BePb2SSe2 [P-3m1] by MS2 -> density of states within about 0.2 eV of the Fermi level 0.052 states/eV per atom
trigonal Ca2MgSe3 [P-3m1] by DFT-LDA -> hole mass (harmonic mean over directions) 0.384 m_e
monoclinic In2TaNbO8 [P2] by r2SCAN meta-GGA -> lowest optical phonon at the zone centre (negative if imaginary) 114.5 cm⁻¹, mean electronic relative permittivity 4.664, long-wavelength refractive index (mean over directions) 2.160
PdCuSn4 [P4/mmm] by WC -> density of states within about 0.4 eV of the Fermi level 0.417 states/eV per atom
monoclinic Mg2Zn2SnPbO8 [C2/m], in the unit cell of Mg2Zn2SnGeO8 by HSE12 -> computed smallest direct gap 3.818 eV
orthorhombic SiGe [Pmma] by PET-OMAD-S (machine-learned potential) (remark: without LO-TO splitting) -> top optical phonon 477 cm⁻¹ [observed: Si0.5Ge0.5 (diamond-type random alloy, Fd-3m): highest zone-centre phonon = 490 cm⁻¹ (film, 300 K, Raman scattering)]
tetragonal BaAg2Si2 [I4/mmm], (110)-plane biaxial strain: -1% by HSE06 hybrid DFT -> volume 22 Å³ per atom
tetragonal CaAgAsO4 [I-4] by DFT (PBEsol) -> energy of formation -1.6 eV per atom
rhombohedral ScAgSe2 [R3m], +3% strain along the [0001] axis, no transverse cell relaxation by r2SCAN meta-GGA -> mean distance to the nearest neighbour 2.668 Å, shortest distance from Sc to its first shell of neighbours 2.696 Å, longest distance from Sc to its first shell of neighbours 3.291 Å
monoclinic VTe4 [C2/c] by HSE06+D3(BJ) -> net moment 0.2 μB per atom
Sn2GeSi [P3m1], +1.5% biaxial strain in the (11-20) plane by PET-OMAD-S (machine-learned potential) -> energy relative to the unstrained cell 3.351 meV/atom, mean in-plane stress, positive in tension 1.311 GPa
KNa2SbO4 [I-42m] by r2SCAN meta-GGA -> hole mass (harmonic mean over directions) 4.460 m_e
rhombohedral Sn3GeSi10 [R3m] by MACE-MPA-0 (machine-learned potential) -> elastic constant C44 29.11 GPa, Poisson's ratio (Hill average) 0.307, Vickers hardness (empirical estimate) 4.962 GPa, longitudinal speed of sound in a polycrystal 5.757 km/s, transverse speed of sound in a polycrystal 3.037 km/s, elastic Debye temperature 352.3 K
tetragonal MgZn2O3 [I4/mmm] by rigid-ion Morse (force field) -> volume 9 Å³ per atom
cubic Rb2HgTe [Fm-3m] by PET-OMat-S+D3(BJ) (machine-learned potential) -> bulk modulus 15 GPa
orthorhombic In4GaAsP4 [Imm2] by r2SCAN meta-GGA -> density 4.814 g/cm³, mean distance to the nearest neighbour 2.518 Å, lattice constant a 4.134 Å, lattice constant b 4.135 Å, lattice constant c 29.38 Å, mean distance from the P site to its 4 nearest neighbours 2.520 Å
monoclinic Ag2In2Se3S [Pm], uniaxially strained by +1% along [010] by HSE06 hybrid DFT -> energy relative to the unstrained cell 0.346 meV/atom, uniaxial stress, positive in tension 0.416 GPa
WIr [P4/nmm] by r2SCAN meta-GGA -> density of states within about 0.2 eV of the Fermi level 0.660 states/eV per atom
orthorhombic RhPt2Zn [Cmmm], (001)-plane biaxial strain: -3% by DFT (PBEsol) -> volume 14 Å³ per atom
rhombohedral Rb2AuF [R-3m] by r2SCAN meta-GGA -> volume 30 Å³ per atom
W4NbMo3 [Cm] by DFT (PBEsol) -> computed band gap 0.0 eV
monoclinic Cd2I3Cl3 [C2] by AM05 -> hole mass (harmonic mean over directions) 1.363 m_e
tetragonal W2RhCo [I4/mmm] by DFT (PBEsol) -> lattice constant a 3.784 Å, lattice constant c 7.615 Å, density 16.13 g/cm³, mean distance to the nearest neighbour 2.676 Å
trigonal HfSn2S5Se [P3m1] by r2SCAN+D3(BJ) -> volume 23 Å³ per atom
RbMg4SbBi2 [P4/mmm], on the lattice of CsMg4SbBi2 by DFT (PBEsol) (remark: doubtful: two programs disagree under PBEsol) -> mean electronic relative permittivity 10.74, long-wavelength refractive index (mean over directions) 3.277
cubic TiMnRhSn [F-43m] by DFT-LDA -> bulk modulus 219 GPa
tetragonal Li2O [P4_2/mnm], (001)-plane biaxial strain: +2% by HSE06 hybrid DFT -> computed band gap 4.9 eV [observed: unstrained Li2O (Fm-3m): band gap = 8.0 eV]
orthorhombic La2PdPt [Amm2] by r2SCAN meta-GGA -> resistivity at 300 K 22 μΩ cm
monoclinic WMoSe4 [Cm], at 6 gigapascals by PET-OMAD-S+D3(BJ) (machine-learned potential) -> volume 17 Å³ per atom
monoclinic Mg2Cd2Sn2Se5S [Cm] by AM05 (remark: doubtful: it includes the strain energy of another functional's geometry) -> energy of formation -0.7 eV per atom
tetragonal Ga3BN2P2 [P-4m2] by DFT (PBEsol) (remark: without LO-TO splitting) -> top optical phonon 710 cm⁻¹
W2TiSiC4 [P3m1], +1% biaxial strain in the (0001) plane by BEEF-vdW -> density of states within about 0.2 eV of the Fermi level 0.496 states/eV per atom, energy relative to the unstrained cell 2.253 meV/atom, mean in-plane stress, positive in tension 2.874 GPa